First-principles data

* zinc-blende CdTe (F-43m): r2SCAN lattice thermal conductivity along a at 300 K by the Boltzmann equation in r2SCAN 6.11 W/(m K), lattice thermal conductivity along b at 300 K by the Boltzmann equation in r2SCAN 6.11 W/(m K), lattice thermal conductivity along c at 300 K by the Boltzmann equation in r2SCAN 6.11 W/(m K), free path beyond which half of the heat is carried at 300 K by the Boltzmann equation in r2SCAN 179.5 nm, mean lattice thermal conductivity with one isotope of each element at 300 K by the Boltzmann equation in r2SCAN 6.23 W/(m K), share of the heat-carrying phonons' scattering that is by four-phonon collisions at 300 K by the Boltzmann equation in r2SCAN 30.0 % [experiment: thermal conductivity = 5.85 W/(m K) (sphalerite, 300 K), thermal conductivity = 7.5 W/(m K) (300 K)]
* Na4Sr2TiAs4 (No. 36): HSE06 calculated least direct gap 2.11 eV, density 3.38 g/cm³, energy above competing phases -16 meV/atom
* monoclinic SrNb2O6: r2SCAN energy of formation -3.13 eV per atom
* Mg2TaN3 (No. 36): r2SCAN lattice thermal conductivity in its best direction at 300 K by the Boltzmann equation in r2SCAN 37.53 W/(m K)
* HgZn2Te3 (No. 44), temperature: 300: r2SCAN lattice thermal conductivity along c at 300 K by the Boltzmann equation in r2SCAN 2.08 W/(m K)
* VW2MnB4 (No. 44): r2SCAN net moment 0.00 μB per atom
* CaGaN (No. 129): r2SCAN volume 15.9 Å³ per atom [experiment: volume = 16.05 Å³/atom (diffraction)]
* Gd2Cu2Sn (No. 127): Meep, on r2SCAN wire-grid extinction ratio at 365 nm 26.9 dB, wire-grid transmittance at 365 nm 65 %
* La3BiO2 (103) (No. 139): r2SCAN work function 2.60 eV
* Ba2Ti11O24 (P1): r2SCAN electronic permittivity by r2SCAN 5.28
* orthorhombic Co3V2O8: r2SCAN density 4.79 g/cm³, energy above competing phases 1 meV/atom, cohesive energy 5.51 eV/atom [experiment: density = 4.7 g/cm³ (orthorhombic)]
* TiMoN2 (001) (No. 59): r2SCAN surface energy 2.20 J/m²
* ordered CdTe0.5Se0.5 (001) (No. 115): r2SCAN+rVV10 surface energy 0.50 J/m²
* CuBe2GaSe4 (No. 82): HSE06 net moment 0.00 μB per atom
* ZnIn2SnP4 (I-42m): r2SCAN net moment 0.00 μB per atom
* Ti2Ni (No. 227): r2SCAN volume 14.8 Å³ per atom [experiment: volume = 15.11 Å³/atom (diffraction)]
* GaTaO4 (No. 30): an optimally tuned hybrid (PBE-based, with a spin-orbit correction) calculated excess of the least direct gap over the band gap, by the optimally tuned hybrid 0.17 eV
* Hf3C2O (10-2) (No. 12): r2SCAN work function 2.51 eV
* PbSnTeSe (No. 160): r2SCAN energy of formation -0.45 eV per atom
* CdP4O11 (No. 2), element: O, site: O3: BSE on r2SCAN depth of the O K edge's first peak under the conduction band by the Bethe-Salpeter equation 0.4 eV, linear dichroism of the O K edge 2.70 Mb
* Ba3FeTa2O9 (P-3m1): r2SCAN bulk modulus 149 GPa
* GaAl2N3 (No. 8): an independent-particle absorption spectrum (r2SCAN, shifted to G0W0's gap) photon energy at which absorption reaches 1 per μm 5.28 eV, calculated height of the onset of absorption above the band gap 0.02 eV, birefringence at 589 nm 0.035, refractive index at 589 nm 2.06 [experiment: GaAl2N3 (alloy, P63mc): refractive index = 2.176 (film, in the basal plane, prism coupling at 632.8 nm)]
* FeIrO4 (No. 109), double counting: following, kelvin: 600: PBEsol+DMFT at 600 K, paramagnetic paramagnet's gap by DMFT 0.0 eV, paramagnet's largest lasting local moment along one axis by DMFT 4.16 μB, largest instantaneous local moment along one axis by DMFT 4.26 μB
* Sr2Ag2ZrS5 (No. 12): HSE06 with spin-orbit coupling where it matters, averaged at 300 K, over all directions mean hole mass in HSE06 0.59 mₑ
* GeTeSe (10-1) (No. 11): r2SCAN+rVV10 surface energy 0.21 J/m²
* TiMo(PO4)3 (No. 9): r2SCAN calculated band gap 0.42 eV
* ZnHfN2 (No. 156): evGW0 calculated band gap 3.50 eV
* Ag2SnSeS2 (No. 9): HSE06 net moment 0.00 μB per atom
* 2H-CuAlO2 (No. 194): r2SCAN+U+rVV10 density 5.16 g/cm³, energy above competing phases -44 meV/atom [experiment: CuAlO2 (rhombohedral, R-3m): density = 5.104 g/cm³ (X-ray)]
* BiSc(PO4)2 (No. 119): Boltzmann equation in r2SCAN share of the lattice thermal conductivity that is tunnelling between modes at 300 K by the Boltzmann equation in r2SCAN 10.85 %, ratio of the best direction's lattice thermal conductivity to the worst's at 300 K by the Boltzmann equation in r2SCAN 1.42, lattice thermal conductivity in its worst direction at 300 K by the Boltzmann equation in r2SCAN 3.10 W/(m K), mean width of the phonons, as a share of their frequency, at 300 K by the Boltzmann equation in r2SCAN 2.87 %, mean lattice thermal conductivity at 300 K by the Boltzmann equation in r2SCAN 3.54 W/(m K), mean lattice thermal conductivity in r2SCAN at 300 K in grains of 20 nm 2.17 W/(m K)
* CaSbO3 (No. 146): r2SCAN energy of formation -2.21 eV per atom
* Sc4Ge3 (No. 220), temperature: 300, mass of: Ge, mass: 45.0: Boltzmann equation in the hybrid HSE06, with Ge's mass set to 45 (remark: without scattering by electrons; metallic, and in good metals electrons carry most of the heat; the lattice part leaves out scattering by electrons, so may be too high) mean lattice thermal conductivity at 300 K by the Boltzmann equation in HSE06, with one element's mass changed 6.85 W/(m K), lattice thermal conductivity in its best direction at 300 K by the Boltzmann equation in HSE06, with one element's mass changed 6.85 W/(m K), lattice thermal conductivity in its worst direction at 300 K by the Boltzmann equation in HSE06, with one element's mass changed 6.85 W/(m K), ratio of the best direction's lattice thermal conductivity to the worst's at 300 K by the Boltzmann equation in HSE06, with one element's mass changed 1.00, mean lattice thermal conductivity with one isotope of each element at 300 K by the Boltzmann equation in HSE06, with one element's mass changed 7.05 W/(m K), lattice thermal conductivity along a at 300 K by the Boltzmann equation in HSE06, with one element's mass changed 6.85 W/(m K)